Calculated properties

Experiment gives FeS2 (Pnnm) a = 4.447, b = 5.429, c = 3.385 Å (marcasite, single crystal, 160 K, Pnnm setting, single-crystal X-ray diffraction, on the paper's own axes) and a density of 4.89 g/cm³ (marcasite).
Task: estimate the LDA result for orthorhombic FeS<sub>2</sub>.
Answer: cell length a 4.348 Å, unit-cell parameter b 5.309 Å, c 3.327 Å, crystallographic density D<sub>x</sub> 5.188 g/cm³, mean NN distance 2.181 Å and minimum distance from Fe to its nearest neighbors 2.181 Å

Q: What does PBE give for SnSi2CGe2 (space group P3m1)?
A: The cell length a is 3.816 Å, the c is 19.19 Å, the crystallographic density D<sub>x</sub> is 4.559 g/cm³ and the mean NN distance is 2.257 Å.

When GdS (Fm-3m) is measured, a = 5.566 Å (cubic) and the density is 7.26 g/cm³ (cubic).
Task: estimate the PBEsol result for rock-salt GdS.
Answer: cell length a 5.521 Å, crystallographic density D<sub>x</sub> 7.472 g/cm³, mean NN distance 2.761 Å, minimum distance from Gd to its nearest neighbors 2.761 Å and d<sub>max</sub> from Gd to its first coordination shell 2.761 Å

Task: estimate the PBE result for Al1 Ga1 N2 (space group Pmn2<sub>1</sub>, no. 31) (-1.2% [100] uniaxial strain).
Answer: cell length a 3.134 Å, unit-cell parameter b 5.515 Å, c 5.146 Å, crystallographic density D<sub>x</sub> 4.657 g/cm³, mean NN distance 1.911 Å and minimum distance from Al to its nearest neighbors 1.894 Å

Q: What does PBEsol give for Co1 Cu2 Ti1 (space group P4mm, no. 99)?
A: The cell length a is 3.038 Å, the c is 5.248 Å, the crystallographic density D<sub>x</sub> is 8.020 g/cm³, the mean NN distance is 2.449 Å, the minimum distance from Cu to its nearest neighbors is 2.454 Å and the d<sub>max</sub> from Cu to its first coordination shell is 3.038 Å.

As measured, Ag1 As1 Se2 (R-3m) has a = 3.915, c = 20.376 Å (diffraction).
Q: What does r²SCAN give for Ag1 As1 Se2 (space group R-3m, no. 166)?
A: The cell length a is 3.892 Å, the c is 19.60 Å, the crystallographic density D<sub>x</sub> is 6.600 g/cm³ and the mean NN distance is 2.754 Å.

Task: estimate the rev-vdW-DF2 result for Ga2 Ge1 S4 (space group R-3m, no. 166) (under 2 GPa).
Answer: cell length a 3.594 Å, c 34.61 Å, crystallographic density D<sub>x</sub> 4.379 g/cm³, mean NN distance 2.463 Å, minimum distance from S to its nearest neighbors 2.358 Å and d<sub>max</sub> from S to its first coordination shell 2.675 Å

As measured, Pt2 Si1 (α, ZrH2 type, I4/mmm) at ambient pressure has a density of 15.196 g/cm³ (at 34 at.% Si, X-ray density).
Task: estimate the PBE result for Pt2 Si1 (space group P6<sub>3</sub>/mmc, no. 194) (under 3 GPa).
Answer: cell length a 4.075 Å, crystallographic density D<sub>x</sub> 15.50 g/cm³, mean NN distance 2.509 Å, minimum distance from Si to its nearest neighbors 2.353 Å, d<sub>max</sub> from Si to its first coordination shell 2.353 Å and change in cell volume -1.677 %

Q: What does r²SCAN give for Au1 Ca1 La1 Si3 (space group Amm2, no. 38) (ε<sub>biax</sub> = -0.75% in the (001) plane)?
A: The cell length a is 4.214 Å, the unit-cell parameter b is 8.702 Å, the c is 14.27 Å, the crystallographic density D<sub>x</sub> is 5.843 g/cm³, the mean NN distance is 2.639 Å and the minimum distance from La to its nearest neighbors is 3.145 Å.

Q: What does PBE give for Ge1 Sc4 Sn1 Te8 (space group C222, no. 21) (ε<sub>biax</sub> = +2% in the (001) plane)?
A: The cell length a is 8.614 Å, the unit-cell parameter b is 12.11 Å, the c is 8.331 Å, the crystallographic density D<sub>x</sub> is 5.321 g/cm³, the mean NN distance is 2.930 Å and the minimum distance from Ge to its nearest neighbors is 2.917 Å.

When unstrained ZnS (wurtzite 2H, P63mc) is measured, the density is 4.09 g/cm³ (X-ray density). When unstrained ZnS (wurtzite, P63mc) is measured, a = 3.82, c = 6.26 Å (300 K).
Q: What does PBE give for wurtzite ZnS (space group P6<sub>3</sub>mc, no. 186) (ε<sub>biax</sub> = -1% in the (0001) plane)?
A: The cell length a is 3.808 Å, the c is 6.344 Å, the crystallographic density D<sub>x</sub> is 4.062 g/cm³, the mean NN distance is 2.344 Å, the minimum distance from Zn to its nearest neighbors is 2.344 Å and the d<sub>max</sub> from Zn to its first coordination shell is 2.358 Å.

Task: estimate the PBE+U result for Cs2 Mn1 O6 Se2 (space group R-3m, no. 166).
Answer: cell length a 5.823 Å and c 21.39 Å

Q: What does PBEsol give for Hf2ZrSnO8 (space group P1)?
A: The cell length a is 5.105 Å, the unit-cell parameter b is 5.125 Å, the c is 5.364 Å, the crystallographic density D<sub>x</sub> is 8.300 g/cm³, the mean NN distance is 2.041 Å and the minimum distance from Zr to its nearest neighbors is 2.041 Å.

Task: estimate the PBEsol result for TaWRu2 (space group Pmmm).
Answer: cell length a 2.891 Å, unit-cell parameter b 3.625 Å, c 5.743 Å, crystallographic density D<sub>x</sub> 15.64 g/cm³, mean NN distance 2.720 Å and minimum distance from Ta to its nearest neighbors 2.741 Å

Task: estimate the PBE+U result for Eu2Mn2Zn3Sb (space group Cmcm).
Answer: cell length a 4.573 Å, unit-cell parameter b 16.61 Å and c 9.375 Å

Task: estimate the PBEsol result for Co1 Si1 Ti1 (space group P-62m, no. 189).
Answer: cell length a 5.955 Å, c 3.682 Å, crystallographic density D<sub>x</sub> 5.943 g/cm³ and mean NN distance 2.390 Å

Task: estimate the PBE+D3(BJ) result for Mo1 S1 Se1 (space group C2/m, no. 12).
Answer: cell length a 25.50 Å, unit-cell parameter b 3.212 Å, c 5.551 Å, crystallographic density D<sub>x</sub> 6.168 g/cm³, mean NN distance 2.439 Å and ∠(a, c) of the conventional cell 101.4 deg

When unstrained Hf3N2 (ε, R-3m) is measured, a = 3.206, c = 23.26 Å (X-ray powder diffraction).
Q: What does PBE give for η-Hf3N2 (space group R-3m) (+2% uniaxial strain along [0001])?
A: The cell length a is 3.203 Å, the c is 23.80 Å, the crystallographic density D<sub>x</sub> is 13.27 g/cm³, the mean NN distance is 2.279 Å, the minimum distance from N to its nearest neighbors is 2.264 Å and the d<sub>max</sub> from N to its first coordination shell is 2.301 Å.

Task: estimate the PBE result for Hf1 Li2 O6 W1 (space group R3, no. 146).
Answer: cell length a 5.207 Å, c 13.94 Å, crystallographic density D<sub>x</sub> 7.186 g/cm³, mean NN distance 1.966 Å, minimum distance from Hf to its nearest neighbors 2.015 Å and d<sub>max</sub> from Hf to its first coordination shell 2.160 Å

Q: What does PBEsol give for Sn3C2Ge (space group I-4m2)?
A: The cell length a is 3.797 Å, the c is 16.23 Å, the crystallographic density D<sub>x</sub> is 6.430 g/cm³, the mean NN distance is 2.286 Å, the minimum distance from C to its nearest neighbors is 2.228 Å and the d<sub>max</sub> from C to its first coordination shell is 2.248 Å.

Q: What does PBEsol give for NbWSi4 (space group P21/m)?
A: The cell length a is 4.598 Å, the unit-cell parameter b is 4.569 Å, the c is 7.932 Å, the crystallographic density D<sub>x</sub> is 7.754 g/cm³, the mean NN distance is 2.629 Å and the ∠(a, c) of the conventional cell is 90.50 deg.

In experiments on IrSi (Pnma), a = 5.546 Å (powder, on the paper's own axes) and the density is 13.067 g/cm³ (MnP type, X-ray density).
Task: estimate the PBE result for MnP-type IrSi (space group Pnma).
Answer: cell length a 5.575 Å, unit-cell parameter b 3.271 Å, c 6.312 Å, crystallographic density D<sub>x</sub> 12.71 g/cm³, mean NN distance 2.423 Å and minimum distance from Ir to its nearest neighbors 2.423 Å

Task: estimate the PBEsol result for Hf1 O4 Sn1 (space group P-4m2, no. 115).
Answer: cell length a 3.559 Å, c 5.313 Å, crystallographic density D<sub>x</sub> 8.911 g/cm³, mean NN distance 2.036 Å, minimum distance from O to its nearest neighbors 2.026 Å and d<sub>max</sub> from O to its first coordination shell 2.046 Å

Q: What does PBE give for Au1 Cu1 Ni1 Sn1 (space group Pmn2<sub>1</sub>, no. 31) (+0.5% [001] uniaxial strain)?
A: The cell length a is 4.431 Å, the unit-cell parameter b is 4.736 Å, the c is 5.935 Å, the crystallographic density D<sub>x</sub> is 11.68 g/cm³, the mean NN distance is 2.697 Å and the minimum distance from Au to its nearest neighbors is 2.711 Å.